According to PBE+D3, Cs2Hg3S4 (space group Ibam, #72) has a volume of 29.4 Å³ per atom. When Cs2Hg3S4 (Ibam) is measured, the volume is 29.19 Å³/atom (293 K, diffraction).
According to SCAN, Bi2I4O13 (space group P212121) has a formation energy of -0.63 eV per atom.
According to r2SCAN, half-Heusler MnIrSn has a formation energy of -0.33 eV per atom.
According to PBE, K2EuGeSe5 (space group P21/c) (remark: it relaxed far from the starting structure) has a formation energy of -1.04 eV per atom.
According to AM05, seligmannite (PbCuAsS3) has a lattice constant a of 7.593 Å, a lattice constant b of 8.035 Å and a lattice constant c of 8.839 Å. As measured, it has a = 7.634 Å (X-ray back-reflection, on the paper's own axes).
At the PBE0 level, orthorhombic perovskite scandium aluminate shows a theoretical least direct gap of 7.54 eV.
At the LDA level, cubic hafnium(IV) nitride (space group I-43d, #220) shows a volume of 10.2 Å³ per atom. As measured, it has a volume of 10.75 Å³/atom (diffraction).
According to PBE0, CsNbB2O6 (space group Pmn21, #31) (structure from r2SCAN relaxation) has a theoretical band gap of 5.58 eV.
At the r2SCANh level, AuCu3-type LaPd3 shows a lattice constant a of 4.196 Å. In the lab, it shows a = 4.226 Å (295 K).
According to vdW-DF-cx, C15 GdPt2 has a lattice constant a of 7.633 Å. In the lab, it shows a = 7.635 Å (MgCu2 type, X-ray diffraction).
According to rVV10, demicheleite-(I) (bismuth sulfide iodide) (space group Pnma, #62) has a formation energy of -0.44 eV per atom. Experimentally, BiSI (Pnma) has a formation enthalpy of -121.2 kJ/mol (powder, 298 K, EMF with an ionic-liquid electrolyte).
At the PBE+D3 level, monoclinic gallium(II) telluride shows a volume of 29.6 Å³ per atom. Experiment gives GaTe (C2/m) a volume of 29.94 Å³/atom (diffraction).
At the an optimally tuned hybrid level, zinc-blende BeS (space group F-43m) (on the r2SCAN structure) shows a theoretical least direct gap of 7.68 eV.
According to r2SCAN, Sm4GaSbS9 (space group Aea2) has a lattice constant a of 13.695 Å, a lattice constant b of 14.084 Å and a lattice constant c of 14.335 Å. Experimentally, it has a = 13.64, b = 13.983, c = 14.166 Å (293 K, diffraction, on the paper's own axes).
According to PBEsol, Reuss's bound at 300 K, on the crystal relaxed again in that, ZnCr2O4 (space group Fd-3m) has a bulk modulus of 190 GPa. In experiments on ZnCr2O4 (Fd-3m), the bulk modulus is 183.1 GPa (spinel).
According to G0W0@r2SCAN, plus r2SCAN's shift by spin-orbit coupling, KAsSe2 (space group Cc) (on the r2SCAN+rVV10 structure) has a theoretical band gap of 2.76 eV.
At the r2SCANh level, Pb3O4 (space group P42/mbc) shows a formation energy of -1.14 eV per atom. As measured, it has a formation enthalpy of -718.6 kJ/mol, or -1.064 eV/atom (298 K, Kubaschewski thermochemical tables).
At the HSE06+D3 level, zinc-blende GaSb (space group F-43m) shows a bulk modulus of 61 GPa. Experimentally, GaSb (F-43m) has a bulk modulus of 56.3 GPa (zincblende).
At the PBE+D3 level, A15 Nb3Sn (space group Pm-3n) shows an elastic constant C33 of 241 GPa, an elastic constant C44 of 34.3 GPa and an elastic constant C66 of 34.3 GPa. In experiments on it, the C44 is 39.6 GPa (single crystal, 300 K, 24.5 at.% Sn, ultrasonic).
At the HSE06 level, Na2Ti2Sb2O (space group I4/mmm, #139) shows a volume of 20.7 Å³ per atom. Measurements on Na2Ti2Sb2O (I4/mmm) find a volume of 20.40 Å³/atom (diffraction).
According to r2SCAN0, rhombohedral titanium(III) fluoride (space group R-3c, #167) has a volume of 14.3 Å³ per atom. In experiments on it, the volume is 14.53 Å³/atom (diffraction).
According to B3LYP, 1T-ferrous iodide (remark: it relaxed far from the starting structure) has a lattice constant a of 4.177 Å and a lattice constant c of 9.903 Å. As measured, it has a = 4.04, c = 6.75 Å (CdI2 type).
According to HSE06, A15 Nb3Au has a lattice constant a of 5.207 Å. When it is measured, a = 5.21 Å (A15).
At the PBE0 level, LaCu2 (space group P6/mmm, #191) shows a lattice constant a of 4.364 Å and a lattice constant c of 3.854 Å. When it is measured, a = 4.345, c = 3.819 Å (diffraction).